Formula & Space group & Case & Theory & Remark & Result & measured \\
\hline
cubic GaSb & - & 1 GPa & PBEsol & without LO-TO splitting & highest Γ-point phonon frequency 227 1/cm & GaSb (F-43m): highest zone-centre phonon = 226 cm⁻¹ (by Raman scattering, on a bulk sample) \\
MoSSe & Pnma & - & r2SCAN-L & doubtful: it includes the strain energy of another functional's geometry & heat of formation -0.44 eV/atom & - \\
LaH$_{2}$I & P$\bar{3}$m1 & [11$\bar{2}$0]–[0001] shear strain: +3.6% & HSE06+D3 & - & avg. NN distance r$_{NN}$ 2.592 Å; d$_{min}$(La–first shell) 2.367 Å; longest La–X distance (X = first-shell neighbor) 2.566 Å & - \\
Ge$_{7}$Sn$_{3}$ & Imm2 & - & PBEsol & - & bulk modulus B$_{0}$ 57 GPa & - \\
CdSiP$_{2}$ chalcopyrite & - & 0.5 GPa & GW (G0W0@HSE06) & - & calculated energy band gap 2.04 eV & CdSiP2 (I-42d) at ambient pressure: band gap = 2.2 eV \\
GeSbTe$_{3}$ & R3m & under uniaxial strain of -1.6% in the [1$\bar{1}$00] direction & r2SCAN+rVV10 & - & volume 30.1 Å³/atom & - \\
YCuP$_{2}$ & I$\bar{4}$m2 & - & PBEsol & - & min. optical phonon freq. at Γ (imag. as negative) 57.43 1/cm; phonon-limited in-plane resistivity ρ$_{ab}$ at room temperature 64.45 μΩ·cm; phonon-limited resistivity along the c axis at room temperature 72.48 μΩ·cm; λ$_{ep}$ 0.685; conduction-electron mean free path at room temperature 4.156 nm & - \\
ZrNb2ReS8 & P3m1 & +1.6% biaxial strain in the (0001) plane, other dimensions held & HISS & - & magnetic moment 0.16 Bohr magnetons per atom & - \\
Ag$_{2}$NaInBr$_{4}$ & P2/m & in the K$_{2}$NaInBr$_{4}$ lattice & TPSSh & - & calculated energy band gap 2.78 eV & - \\
CaAg$_{2}$Te$_{2}$ & P$\bar{3}$m1 & - & HSE06 & - & calculated smallest valence-to-conduction band gap at the same k-point 1.789 eV & - \\
SnSi$_{2}$ & Imma & 0.5 GPa & r²SCAN & - & volume 24.1 Å³/atom & - \\
NbSn$_{2}$S$_{6}$ & R$\bar{3}$ & - & LDA & - & density of states within about 0.2 eV of the Fermi energy 0.267 states/eV per atom & - \\
VRuCoSi$_{3}$ & R3m & - & N12 & - & density of states within about 0.2 eV of the Fermi energy 0.744 states/eV per atom & - \\
Cu$_{2}$HgGeS$_{2}$Te$_{2}$ & Fmm2 & (010)-plane biaxial strain: -0.8% & r²SCAN & without LO-TO splitting & highest Γ-point phonon frequency 323 1/cm & - \\
ZrMo2N3 & P-6m2 & - & PBEsol & - & volume 10.4 Å³/atom & - \\
YAu2In2 & I4/mmm & - & vdW-DF3-opt2 & - & calculated energy band gap 0.00 eV & - \\